With TPSS, we obtain for Al5Ir2Ta in I4/mmm (with the lattice vectors of TaCo2Al5) a computed band gap of 0.00 eV.

With MACE-MPA-0 (machine-learned potential), we obtain for SrAuGe2 in Cmcm (+2% biaxial strain in the (001) plane) a mean atomic volume of 24.1 A^3/atom.

Calculations on Ti2In2O7 in C2/m with B1WC yield a computed band gap of 4.67 eV.

Calculations on PdZr3Hf3Sb2 in P-62m (+4.5% equibiaxial strain in (0001)) with OFR2 yield an average DOS within approximately ±0.2 eV of the Fermi level of 0.551 states/eV per atom, an E_strain of 57.87 meV per atom and a mean in-plane stress (negative in compression) of 9.396 GPa.

Calculations on CoW6Ta in P4/mmm (with the lattice vectors of TaW6Mo) with PBEsol yield an average DOS within approximately ±0.2 eV of the Fermi level of 0.715 states/eV per atom, a spin polarization near EF of -16.65 % and a maximum spin magnetic moment on a single atom of 1.333 Bohr magnetons.

Calculations on Ag2FeSc6 in Amm2 (+1.6% equibiaxial strain in (010)) with r2SCAN-L yield an average DOS within approximately ±0.2 eV of the Fermi level of 1.658 states/eV per atom, an E_strain of 1.375 meV per atom and a mean in-plane stress (negative in compression) of 0.259 GPa.

Calculations on Ga2Pd4Mg3 in P-3m1 (+2.4% (0001) biaxial strain, out-of-plane dimension fixed) with HSE06 yield a computed band gap of 0.00 eV.

Calculations on orthorhombic perovskite potassium niobate (P = 5 GPa) with HSE06 yield a mean atomic volume of 12.5 A^3/atom. Experimentally, KNbO3 (Amm2) at ambient pressure has a volume of 12.94 Å³/atom (diffraction).

Calculations on Zr3PtNiAgAl3 in P-6 with MACE-MPA-0 (machine-learned potential) yield a ΔEf of -0.66 eV/atom.

With WC, we obtain for CuCaOSe in P4/nmm (with the lattice vectors of CaCuOTe) (remark: doubtful) an average DOS within approximately ±0.2 eV of the Fermi level of 0.973 states/eV per atom.

With optPBE-vdW, we obtain for Rh2TaMg in P4/mmm a mean atomic volume of 15.9 A^3/atom.

With r²SCAN, we obtain for Hf in Pm-3n a computed band gap of 0.00 eV. Experimentally, Hf (phase not stated) has a band gap of 0 eV (a metal, no gap).

Calculations on CdCu2SiS2Se2 in C2 (+2.25% [100]/[010] shear strain) with PBEsol+D3(BJ) yield a conduction-band effective mass of 0.11 m0.

Calculations on Pb2SO in Pmma with N12 yield an average DOS within approximately ±0.2 eV of the Fermi level of 0.037 states/eV per atom.

With PBEsol+U, we obtain for Sr2UCdO6 in Fm-3m (remark: doubtful) a conduction-band effective mass of 6.07 m0.

With vdW-DF, we obtain for alpha-N in Pa-3 (+1.5% shear strain between [001] and [110]) a computed band gap of 6.94 eV. In the lab, N2 (Pa-3) shows an optical gap of 8.5 eV (film, 6 K, VUV absorption).

With r2SCAN+D3(BJ), we obtain for C6F2N4S2 in P2_1/c (P = 6 GPa) a hole conductivity effective mass (directional harmonic mean) of 2.194 m0.

Calculations on MnSc2TeO8 in Cmmm (spins antiparallel between neighbouring (110) planes) with r²SCAN yield a mean atomic volume of 11.3 A^3/atom.

Calculations on Rb2PbTe2 in Ibam (+1.5% biaxial strain in the (001) plane, other dimensions held) with PBEsol yield a conduction-band effective mass of 0.91 m0.

Calculations on H2ZnF4 in C2/m with HSE06+D3(BJ) yield a computed band gap of 6.97 eV.

Calculations on GaCdPd10As2 in Pmmm with PBEsol yield an average DOS within approximately ±0.4 eV of the Fermi level of 0.335 states/eV per atom.

Calculations on TiZnCl6 in R-3 with r²SCAN yield a ΔEf of -1.55 eV/atom.

Calculations on Sc2O3 (scandium oxide) in P6_3/mmc (with the lattice vectors of Ga2O3) with HSE06 yield a computed Eg (direct) of 5.205 eV, a Hill shear modulus of 71.85 GPa, a Hill-averaged Young's modulus of 201.8 GPa, a C11 of 527.4 GPa, a C12 of 441.4 GPa and a C13 of 208.9 GPa. In experiments on unstrained Sc2O3 (Ia-3), the Young's modulus is 241.24 GPa (ceramic, transparent, low porosity). In experiments on unstrained Sc2O3 (bixbyite, Ia-3), the band gap is 6.3 eV. In experiments on unstrained Sc2O3 (cubic, Ia-3), the shear modulus is 90 GPa (293 K).

With mBJ, we obtain for ZnMg2O3 in I4/mmm (+1% equibiaxial strain in (100)) a computed band gap of 4.14 eV.